First-principles data

* α-gallia, pressure: 1.5 GPa: GGA-PBEsol calculated band gap 2.42 eV; vs observed: Ga2O3 (α, corundum, R-3c) at ambient pressure: band gap = 5.1 eV
* ordered PbS₀.₅Te₀.₅ (Pm): HSEsol calculated band gap 0.73 eV
* Al1 Ga4 In1 P6 (R3), (0001) biaxial strain, ε = +1%: LDA calculated band gap 1.02 eV
* TiSe₂ (titanium(IV) selenide) (P-3m1), using the HfSe₂ cell parameters: r²SCAN (remark: doubtful: so small a gap may close between the k-points) calculated band gap 0.02 eV; vs observed: unstrained TiSe2 (1T, normal state (1x1x1), P-3m1): band gap = 0.07 eV (300 K, earlier equilibrium experiments)
* As1 In6 P5 (C222), (001) biaxial strain, ε = +2.4%: HSE06@PBE calculated band gap 0.76 eV
* Ag1 Li1 P2 Se6 (C2): GGA-PBEsol calculated band gap 0.58 eV
* anatase (titania): PBE0+D3(BJ)-ATM calculated band gap 4.39 eV; vs observed: band gap = 3.2 eV (anatase)
* Al1 Fe4 Li1 Se8 (F-43m): GGA-PBEsol calculated band gap 0.00 eV